Calculations on a Pd atom occupying a Co lattice site in Co1 Ge2 Ni1 Si2 (R3m, no. 160) (1-in-4 replacement) with SevenNet-0 (machine-learned potential) yield an energy of substitution of 0.43 eV.
Calculations on the (110) surface of WGeSi (I4mm) (11.5 Å film) with PET-MAD-S 1.6 (machine-learned potential) yield an E_surf of 1.74 J/m^2.
Calculations on Co2FeSi (Fm-3m) with MACE-MPA-0 (machine-learned potential) yield an E_f of -0.35 eV per atom. As measured, Co2FeSi (Fm-3m) has a formation enthalpy of -154 kJ/mol (powder, 298 K, high-temperature direct synthesis calorimetry).
With DFT-PBE, we obtain for a neutral Ag vacancy in NaAg2 (Fd-3m) (24-atom cell) a DOS within ~0.4 eV of E_F of 0.286 states/eV per atom.
Calculations on a neutral Sn monovacancy in Si1 Sn1 (F-43m, no. 216) (32-atom host supercell) with DFT-PBEsol yield a mean radial displacement of the defect's first coordination shell (positive outward) of -0.704 Å and a maximum host-atom displacement of 0.704 Å.
With DFT-PBE, we obtain for NiSi (nickel monosilicide) (Pmmn, no. 59) (biaxially strained by +0.75% in the (001) plane) a DOS within ~0.4 eV of E_F of 0.294 states/eV per atom.
With DFT (LDA), we obtain for a N atom occupying an O lattice site (next to 1 Si) in sillimanite (Al2SiO5) (Pnma, no. 62) (1-in-20 replacement) (remark: doubtful: it includes the strain energy of another functional's geometry) an energy of substitution of 5.06 eV.
Calculations on Y7ScIn4N12 (I4/mmm) with DFT-r2SCAN yield an electron effective mass of 0.12 m_e.